CePtSi2 (Cmcm), -0.5% biaxial strain in the (100) plane / PBE / V/N: 18.9 Å³/atom; vs observed: unstrained CePtSi2 (Cmcm): volume 18.99 Å³/atom (diffraction)
BiSbTe<sub>3</sub> (Immm, #71) / LDA / V/N: 31.6 Å³/atom
2H-InAs, -1% biaxial strain in the (0001) plane / PBEsol / V/N: 27.8 Å³/atom; vs observed: unstrained InAs (F-43m): volume 27.79 Å³/atom (diffraction)
VTaO4 (I-4m2), spins ferromagnetic / PBEsol / V/N: 12.1 Å³/atom
InScAl2N4 (P3m1), +2% biaxial strain in the (10-10) plane / r2SCAN / V/N: 13.0 Å³/atom
Ag (Fm-3m) / PBE+D2 / V/N: 17.4 Å³/atom; vs observed: volume 16.87 Å³/atom (diffraction)
SnGeS<sub>2</sub> (Pmn2<sub>1</sub>, #31) / rev-vdW-DF2 / V/N: 22.7 Å³/atom
InBBi<sub>2</sub> (R3m, #160) / PBEsol / V/N: 26.5 Å³/atom
SnBi<sub>2</sub>Te<sub>4</sub> (Fmmm, #69) / PBE / V/N: 35.8 Å³/atom
Al5 Fe1 Mg1 Ni3 (No. 156) / PBE / V/N: 14.4 Å³/atom
WAg (Cmmm, #65) / PET-OMat-S (machine-learned potential) (remark: doubtful: it relaxed to a cell whose proportions differ from the given one's by over 8%) / V/N: 16.8 Å³/atom
CoNiCu (P3m1, #156), -0.8% uniaxial strain along [11-20] / MACE-MPA-0 (machine-learned potential) / V/N: 11.2 Å³/atom